{"compound": "Na5V3F14", "space_group": "P4/mnc", "method": "r2SCAN+U", "formation energy [eV per atom]": -3.14}
{"compound": "WFe₆Si", "space_group": "P4/mmm, No. 123", "method": "r2SCAN", "formation energy [eV per atom]": -0.02}
{"compound": "vacancy-ordered double perovskite Cs₂PtI₆", "method": "r2SCAN+rVV10", "formation energy [eV per atom]": -0.97}
{"compound": "Ti6Ge5", "space_group": "Ibam", "method": "r2SCAN", "formation energy [eV per atom]": -0.71, "lab value": "formation enthalpy = -772 kJ/mol (give or take 0.052, by the third law with an estimated entropy, at 298 K, by Knudsen effusion mass spectrometry)"}
{"compound": "Ba₂NbMoO₆", "space_group": "Pm3̄m, No. 221", "method": "r2SCAN", "formation energy [eV per atom]": -2.91}
{"compound": "CrNb12O10", "space_group": "I4mm", "method": "r2SCAN", "formation energy [eV per atom]": -1.90}
{"compound": "CaRuSiSe₅", "space_group": "P1, No. 1", "method": "r2SCAN", "formation energy [eV per atom]": -0.90}
{"compound": "Nb₁₂MnIr₃", "space_group": "Fm3̄, No. 202", "method": "r2SCAN", "formation energy [eV per atom]": -0.37}
{"compound": "Cs5KAsI3", "space_group": "P1", "system": "no spin", "method": "r2SCAN", "formation energy [eV per atom]": -1.17}
{"compound": "ZrTiCr₂Ge₂", "space_group": "Pmc2₁, No. 26", "method": "r2SCAN", "formation energy [eV per atom]": -0.50}
{"compound": "BiP₂O₆F", "space_group": "P1̄, No. 2", "method": "r2SCAN+rVV10", "formation energy [eV per atom]": -2.25}
{"compound": "Cu₂CoSe₃", "space_group": "P6₃/mmc, No. 194", "method": "r2SCAN+rVV10", "formation energy [eV per atom]": -0.23}